First-principles data

Q: What does WC give for Bi2O3 (bismuth(III) oxide) (P-421c, tetragonal) (+1% biaxial strain in the (001) plane)?
A: The hole mass (harmonic mean over directions) is 1.878 m_e.

Q: What does DFT-PBEsol give for Sr6AsP2At3 (C2/m, monoclinic) (+1% uniaxial strain along [100]) (remark: doubtful)?
A: The hole mass (harmonic mean over directions) is 0.597 m_e.

Q: What does DFT (r2SCAN) give for K2Sn4SeS7 (P1, triclinic) (+1% biaxial strain in the (010) plane)?
A: The hole mass (harmonic mean over directions) is 2.671 m_e, the energy relative to the unstrained cell is 0.619 meV/atom and the mean in-plane stress, positive in tension is 0.383 GPa.

Q: What does hybrid DFT (HSE06) give for CaSiF6 (R-3) (remark: doubtful)?
A: The hole mass (harmonic mean over directions) is 7.223 m_e.

Task: estimate the DFT (r2SCAN) result for Li2HgGeS2Se2 (Fmm2, orthorhombic) (+2% biaxial strain in the (001) plane, other dimensions held) (remark: doubtful).
Answer: hole mass (harmonic mean over directions) 1.146 m_e

When ZrS3 (P21/m) at ambient pressure is measured, the hole mass is 0.49 m_e (along a, nano-ARPES).
Q: What does optB86b-vdW give for ZrS3 (zirconium trisulfide) (Cmcm, orthorhombic) (at 1.5 GPa)?
A: The hole mass (harmonic mean over directions) is 1.182 m_e.

Task: estimate the MN12-L result for B1 aluminum nitride (+1.5% uniaxial strain along [001]).
Answer: hole mass (harmonic mean over directions) 0.620 m_e

Q: What does r2SCAN+D3(BJ) give for B2S2O9 (C2, monoclinic) (+1.5% biaxial strain in the (001) plane)?
A: The hole mass (harmonic mean over directions) is 2.500 m_e, the energy relative to the unstrained cell is 2.083 meV/atom and the mean in-plane stress, positive in tension is 2.604 GPa.